DFT (PBEsol) predicts that a Ca3BaSe4(110) slab (P4/mmm) (slab thickness = 15.3 Å) has an ionization energy of 4.34 eV.
DFT (PBEsol) predicts that the (001) surface of Cu2Al (Cmcm) (4.2 Å film) has a work function of 4.80 eV.
HSE06+D3(BJ) predicts that CrTa2S6 (P-31m) (remark: doubtful: it includes the strain energy of another functional's geometry) has an energy of formation of -1.14 eV/atom.
r2SCAN+SOC predicts that a neutral Ge vacancy (site 3 of 7) in Sn3Ge7 (Imm2) (30-atom cell) has a density of states within about 0.4 eV of the Fermi level of 0.218 states/eV per atom.
DFT (PBEsol) gives a substitutional vanadium impurity at the silicon site in TaSi2 (P3212) (1 of 18 replaced) a substitution energy of 1.56 eV.
HSE06 hybrid DFT gives GaMoO3 (C2/c) (remark: not the ground state) a net moment of 0.60 μB/atom.
r2SCAN meta-GGA gives a substitutional phosphorus impurity at the tin site (P(Sn)) (6-fold site) in a sheet of Sn2O3 (1 of 12 replaced) (remark: doubtful) a net spin moment of the cell of 0.333 μB and a largest spin moment on one atom of 0.012 μB.
DFT (PBEsol) predicts that a substitutional titanium impurity at the vanadium site (Ti(V)) (next to 4 Al, 1 Mn and 9 V) in AlMnV4 (P4/mmm) (1 of 16 replaced) has a density of states within about 0.4 eV of the Fermi level of 1.049 states/eV per atom.
r2SCAN meta-GGA gives Ga substituting for Zn (site 4 of 6) in MgZn3S2Se2 (P3m1) (1 in 18) (remark: doubtful) a substitution energy of 1.68 eV.
DFT (PBEsol) predicts that the (11-20) surface of Ni7Cu2 (P-31m) (6.4 Å film) has a work function of 4.86 eV.
HSE06 hybrid DFT gives a substitutional nickel impurity at the iridium site (Ni(Ir)) (site 2 of 2) in Ir2SrP2 (P32) (1 of 18 replaced) a computed widest gap near the Fermi level of 0.254 eV and a computed gap between filled and empty levels of 0.000 eV.
PET-OMat-S (machine-learned potential) gives a neutral phosphorus vacancy defect (Va(P)) in V2HfP (Cmcm) (24-atom cell, μi = μi(pure element)) a defect formation energy of 5.23 eV.
DFT (PBEsol) predicts that an AgZrHfMg(110) slab (P4mm) (slab thickness = 6.7 Å) has a surface energy of 1.63 J/m2.
HSE06 hybrid DFT predicts that a substitutional nickel impurity at the gallium site (Ni(Ga)) in GaAgGeSe4 (I-4) (1 of 5 replaced) has a computed widest gap near the Fermi level of 0.941 eV, a computed gap between filled and empty levels of 0.941 eV, a net spin moment of the cell of 3 μB and a largest spin moment on one atom of 1.564 μB. Experimentally, undoped Ag0.5Ga0.5Ge0.5Se2 (alloy, I-42d) has a band gap of 2.01 eV (UV-Vis diffuse reflectance).
HSE06 hybrid DFT gives a PtKO6I(11-20) slab (P312) (slab thickness = 10.4 Å) a surface energy of 1.17 J/m2.
r2SCAN meta-GGA gives a substitutional silver impurity at the ruthenium site (Ag(Ru)) (14-fold site) in Al2RhRu2Nb (P4mm) (1 of 8 replaced) a substitution energy of 1.85 eV.
BEEF-vdW gives a neutral platinum vacancy defect (Vac(Pt)) in Al3Pt2Y (P-3m1) (54-site supercell) (remark: doubtful) a density of states within about 0.4 eV of the Fermi level of 0.399 states/eV per atom.
optB88-vdW gives a 2D sheet of NbMoVS6 (Cm) (1 monolayer) an electron affinity of 6.05 eV.
DFT (PBEsol) gives a thortveitite-type Mn2As2O7(110) slab (slab thickness = 15.7 Å) (remark: not the ground state) a net moment of 0.91 μB/atom.
HSE06 hybrid DFT gives a substitutional gallium impurity at the zinc site (Ga(Zn)) (next to 3 Au, 4 Pt and 5 Zn) in Zn6AuPt2 (C2/m) (1 of 24 replaced) a density of states within about 0.4 eV of the Fermi level of 0.223 states/eV per atom.
r2SCAN+SOC predicts that Cu2LaSrAs2 (P-3m1) has a density of states within about 0.4 eV of the Fermi level of 0.312 states/eV per atom.
r2SCAN+rVV10 predicts that a 2D sheet of SnZrS2Se2 (C2/m) (1 monolayer) has an ionization energy of 6.54 eV.
HSE06 hybrid DFT predicts that a substitutional bromine impurity at the fluorine site (Br(F)) in InCsF3 (R-3) (1 of 18 replaced) has a computed widest gap near the Fermi level of 3.865 eV and a computed gap between filled and empty levels of 3.865 eV.
HISS gives an AlInS2(010) slab (Ima2) (slab thickness = 18.0 Å) a computed band gap of 2.01 eV.